First-principles data

We ran B1WC on ordered W0.25Mo0.75SSe0.5Te0.5 in P3m1, No. 156 and found that its calculated widest band gap in the vicinity of the Fermi level is 0.350 eV and its calculated HOMO-LUMO gap is 0.350 eV.
We ran HSE06 hybrid DFT on Ag2 Hg1 Se4 Si1 in I-42m, No. 121 and found that its unit-cell edge length a is 5.849 Å, its c is 12.17 Å, its ρ is 6.063 g cm⁻³, its mean NN distance is 2.434 Å and its shortest interatomic distance is 2.291 Å.
When neutral antisite Nb on the Se sublattice (site 2 of 3) in a sheet of Mo3 Nb2 S7 Se3 (supercell size: 30 atoms) is calculated with r2SCAN meta-GGA, the calculated widest band gap in the vicinity of the Fermi level is 0.440 eV and the calculated HOMO-LUMO gap is 0.000 eV.
We ran vdW-DF3-opt2 on As on the Si site in Sc3 Si2 in P4/mbm, No. 127 (substitution level 1/12) and found that its N(E) within ~0.4 eV of E_F is 0.906 states/eV per atom.
We ran HSE06 hybrid DFT on Al2 S2 Se1 in Cc, No. 9 and found that its ρ is 2.822 g cm⁻³, its mean NN distance is 2.251 Å, its unit-cell edge length a is 6.662 Å, its unit-cell parameter b is 11.26 Å, its c is 6.653 Å and its conventional-cell β is 111.6 °.
When MgSc2ZrO in P4/mmm is calculated with r2SCAN meta-GGA, the N(E) within ~0.4 eV of E_F is 0.614 states/eV per atom.
We ran MS-PBEl on Fe on the Cr site in Cr1 Ga1 Ta1 in C2/m, No. 12 (substitution level 1/12) (remark: doubtful) and found that its N(E) within ~0.4 eV of E_F is 0.765 states/eV per atom, its spin polarization P close to the Fermi level is 2.41 %, its net spin magnetization integrated over the cell is 4.071 μ_B and its maximum spin magnetic moment on a single atom is 2.150 μ_B.
We ran DFT (PBEsol) on Si3 Ti2 V2 in C2/m, No. 12 and found that its mean atomic volume is 14.0 A^3/atom.
When Zn on the Al site in Heusler VNi2Al (substitution level 1/8) is calculated with r2SCAN meta-GGA, the substitution energy is 0.89 eV.
When cubic strontium titanium oxide in Pm-3m, No. 221 is calculated with evGW@r2SCAN, the calculated widest band gap in the vicinity of the Fermi level is 3.311 eV and the calculated HOMO-LUMO gap is 3.311 eV. In experiments on it, the band gap is 3.2 eV (powder, photoelectrochemical photocurrent spectrum).
We ran HSE06 hybrid DFT on a (11-20) slab of Cu1 La1 Rh1 Zn1 in R3m, No. 160 (6.4 Å thick layer) and found that its calculated energy gap is 0.00 eV.
We ran Stillinger-Weber (force field) on Se1 Te5 Zn6 in I222, No. 23 (remark: doubtful: it relaxed to a cell whose proportions differ from the given one's by over 8%) and found that its polycrystalline shear modulus in the Voigt-Reuss-Hill approximation is 20.97 GPa, its Hill Young's modulus E_H is 58.11 GPa, its highest phonon frequency at q = 0 for the cell used in the calculation is 261.2 cm⁻¹, its ΔE_mix vs. P6422 ZnTe and P6422 ZnSe is -19.14 meV per atom, its ν_VRH is 0.385 and its longitudinal sound velocity v_l (polycrystalline) is 4.379 km s⁻¹.
When a freestanding sheet of Sb2 Se1 Te2 in P2_1/m, No. 11 (N = 3 layers) is calculated with HSE06+D3, the calculated minimum vertical band gap is 0.715 eV. In the lab, bulk Sb2 Se1 Te2 (alloy, R-3m) shows a band gap of 0.38 eV (4.2 K, infrared transmission).
When a (0 1 0) slab of Al1 Ge1 Pt4 Sc2 in Amm2, No. 38 (3.5 Å thick layer) is calculated with HSE06 hybrid DFT (remark: doubtful: it includes the strain energy of another functional's geometry), the specific surface energy is 1.59 J/m².
When ordered CaAgTeI0.5Cl0.5 in C2/m, No. 12 is calculated with SevenNet-l3i5+D3(BJ) (machine-learned potential), the ΔH_f is -1.24 eV/atom.
When a freestanding sheet of SnO2 (stannic oxide) in P-3m1, No. 164 (N = 2 layers) is calculated with CHGNet 0.3.0+D3(BJ) (machine-learned potential), the cleavage energy E_cl is 0.39 J/m².
When Al1 N3 Zr4 in P6_3/mmc, No. 194 is calculated with optPBE-vdW, the N(E) within ~0.4 eV of E_F is 0.276 states/eV per atom.
When neutral antisite Sb on the Ti sublattice in Nb2 Sb1 Ti1 in P4_2/mmc, No. 131 (pure-element reservoirs, 32-atom supercell) is calculated with HSE06 hybrid DFT (remark: doubtful: it includes the strain energy of another functional's geometry), the formation energy is 0.67 eV.
When a (11-20) slab of Li2PbF6 (lithium hexafluoroplumbate) in P-31m, No. 162 (10.1 Å thick layer) is calculated with r2SCAN meta-GGA, the CBM depth below vacuum is 7.17 eV.
We ran HSE12s on a (1 1 0) slab of Mo1 Pd1 Ti2 in Fm-3m, No. 225 (4.4 Å thick layer) and found that its workfunction is 4.25 eV.
We ran r2SCAN meta-GGA on Ge1 Ir1 Pt1 in F-43m, No. 216 and found that its N(E) within ~0.4 eV of E_F is 0.324 states/eV per atom.
When Al1 Cu1 Zr1 in P-6m2, No. 187 is calculated with HSE06 hybrid DFT, the calculated energy gap is 0.00 eV.
When a freestanding sheet of Br6 Sn1 Zr1 in C2/m, No. 12 (N = 2 layers) is calculated with rVV10, the CBM depth below vacuum is 4.56 eV.
When Cr1 Fe1 Si2 Y1 in I-4m2, No. 119 is calculated with DFT-LDA, the N(E) within ~0.2 eV of E_F is 0.847 states/eV per atom, the spin polarization P close to the Fermi level is 38.48 % and the maximum spin magnetic moment on a single atom is 1.534 μ_B.
When Ni on the Fe site in Fe2 P1 Si1 Y1 in I4mm, No. 107 (substitution level 1/10) is calculated with PET-OMat-S (machine-learned potential), the substitution energy is -0.16 eV.
When Nb1 P1 Ti2 in Cmcm, No. 63 is calculated with rev-vdW-DF2 (remark: doubtful: it includes the strain energy of another functional's geometry), the ΔH_f is -0.84 eV/atom.
We ran EAM (force field) on a (1 0 0) slab of Ag1 W7 in Cmmm, No. 65 (7.9 Å thick layer) and found that its specific surface energy is 2.69 J/m².
When F on the O site (2-fold site) in RbIO3 (rubidium iodate) in Pmn2_1, No. 31 (substitution level 1/24) is calculated with r2SCAN meta-GGA, the calculated HOMO-LUMO gap is 0.934 eV.
When Bi4 Ga1 Si3 Sn4 in Cm, No. 8 is calculated with DFT (PBEsol), the mean atomic volume is 24.5 A^3/atom.
We ran HSE06 hybrid DFT on chalcopyrite cadmium germanium arsenide in I-42d, No. 122 and found that its calculated widest band gap in the vicinity of the Fermi level is 0.437 eV and its calculated HOMO-LUMO gap is 0.437 eV. Measurements on it find a band gap of 0.53 eV.
When Hf on the La site in Al3 La1 O6 in C2/c, No. 15 (substitution level 1/4) is calculated with PBEsol+SOC (remark: doubtful: the moment doesn't fit the electron count, so bands are partly filled on this k-mesh), the net spin magnetization integrated over the cell is 0.873 μ_B, the maximum spin magnetic moment on a single atom is 0.499 μ_B and the maximum absolute site-resolved orbital moment m_orb is 0.117 μ_B.
We ran SevenNet-l3i5 (machine-learned potential) on Rh5 Si1 Ti2 in Pbam, No. 55 and found that its polycrystalline shear modulus in the Voigt-Reuss-Hill approximation is 55.31 GPa, its Hill Young's modulus E_H is 152.1 GPa and its ν_VRH is 0.375.